Within DFT (PBE), HoRh in No. 221 (remark: 4f moments left out) is found to have a net magnetic moment of 0.0 μB/atom. Within G₀W₀@PBE, PtS in P42/mmc (on the r2SCAN structure) is found to have a computed least direct gap of 1.29 eV. Measurements on PtS (P42/mmc) find an optical gap of 1.4 eV (at an unstated temperature, by diffuse reflectance).